Simulation summary

Crystal, Symmetry, Case, Method, Remark, Result, measured
lanthanum zinc titanate(010) surface, P2_1/c, film thickness 5.6 Å, BEEF-vdW, -, calculated band gap 2.9 eV, "bulk La2ZnTiO6 (P21/c): band gap = 3.9 eV (powder, diffuse reflectance)"
Cd1 Mg2 S4 Zn1, I-42m, "point defect Sb_Cd, 1 of 5 replaced", r2SCAN+D3(BJ)-ATM, -, substitution energy 3.3 eV, -
K1 Li1 S1, -, "(100) thin film, t ≈ 13 Å, outermost K atoms replaced with Rb", DFT-PBEsol, -, mean distance to the nearest neighbour 2.646 Å; height between the outermost atoms 11.21 Å; distance from a replaced site to the nearest atom of the rest of the film 3.229 Å, -
As1 Cd1 Na1(110) surface, F-43m, film thickness 18.4 Å, DFT (LDA), doubtful: it includes the strain energy of another functional's geometry, surface energy 0.5 J/m2, -
Hf6 N5, C2/m, "point defect H_i^{×}, calculated in a cell of 33 atoms", optB86b-vdW, -, density of states within about 0.4 eV of the Fermi level 0.341 states/eV per atom, -
LiRhS2, P-3m1, -, MACE-MPA-0 (machine-learned potential), without LO-TO splitting, highest zone-center phonon frequency 301 cm-1, -
Co1 Ni2 Sn4, R-3m, "point defect Mn_Ni, 1 of 8 replaced", HSE12s, -, density of states within about 0.4 eV of the Fermi level 0.347 states/eV per atom; spin polarisation near the Fermi level -4.55 %; largest spin moment on one atom 4.299 μB, -
Bi1 Cu4 Ni6 Sn3, Cm, "point defect Ga_Sn (8-fold site), 1 of 9 replaced", r2SCAN+SOC, -, density of states within about 0.4 eV of the Fermi level 0.514 states/eV per atom, -
Sc4RhPt2Zn, R-3m, "(10-10) surface, 5.3 Å film", DFT-PBEsol, -, work function 3.5 eV, -
Al2 Ga3 P5(010) surface, Imm2, film thickness 9.6 Å, PBEsol+D3(BJ), -, surface energy 1.1 J/m2, -
Al4 Cu2 Nb3, C2/m, -, DFT-r2SCAN, -, calculated band gap 0.0 eV, -
Mo5 N4 Ti2 V1, Pmm2, -, DFT-HSE06, -, density of states within about 0.4 eV of the Fermi level 0.393 states/eV per atom, -
Ca2 O5 W1(001) surface, C2, film thickness 5.4 Å, DFT-r2SCAN, -, ionization energy 5.3 eV, -
Mg2 Pt3 Sc2, R-3m, -, DFT-r2SCAN, -, lattice constant a 4.573 Å; lattice constant c 21.48 Å, -
CrCo2Ge Heusler alloy, -, "point defect V_Co^{×}, 32-atom supercell, elemental reference states", DFT-r2SCAN, -, formation energy 1.2 eV, -
C3 Fe1 La3(001) surface, Cmcm, film thickness 5.4 Å, DFT-HSE06, -, net magnetic moment 0.3 μB/atom, -
HgGa2Se2Te2, C2, "Sb substituting for Te, 1 in 10", DFT-r2SCAN, -, lattice constant a 8.328 Å; lattice constant b 11.33 Å; lattice constant c 5.984 Å; mean distance from the doped site to its 3 nearest neighbours 2.663 Å; change in volume per atom 0.189 %, -
Cu1 Ga1 Ge1 Zr1, P4/nmm, -, HSE12, -, density of states within about 0.4 eV of the Fermi level 0.375 states/eV per atom, -
Mg1 O8 P2 Sn1, C2/m, "point defect Ga_Sn, 1 of 4 replaced", DFT-r2SCAN, -, lattice constant a 7.885 Å; lattice constant b 5.243 Å; lattice constant c 6.483 Å; mean distance from the doped site to its 6 nearest neighbours 1.994 Å; change in volume per atom -1.948 %, -
LiPtPd2, Cmmm, -, DFT-r2SCAN, -, calculated band gap 0.0 eV, -
Ni6AuZn5, P2/m, "(001) surface, 12.5 Å film", r2SCAN+rVV10, "doubtful: the cells may differ in a second way, such as a distortion that only some of them made, so their differences needn't come from the stated change", density of states within about 0.2 eV of the Fermi level 0.437 states/eV per atom, -
Mg1 Te3 Zn2, Cmc2_1, "point defect V_Zn^{×} (site 1 of 2), calculated in a cell of 24 atoms", DFT-PBEsol, doubtful: it relaxed to a cell whose proportions differ from the given one's by over 8%, net spin moment of the cell 0.273 μB; largest spin moment on one atom 0.044 μB, -
In5PAs4, Imm2, "(010) surface, 10.7 Å film", DFT-HSE06, -, calculated smallest direct gap 1.430 eV, -
Co1 Pt2, I4/mmm, -, PBEsol+DMFT, -, largest lasting moment of a d shell in the paramagnet 1.432 μB; largest instantaneous moment of a d shell 1.849 μB; mass enhancement of the quasiparticles 2.700, -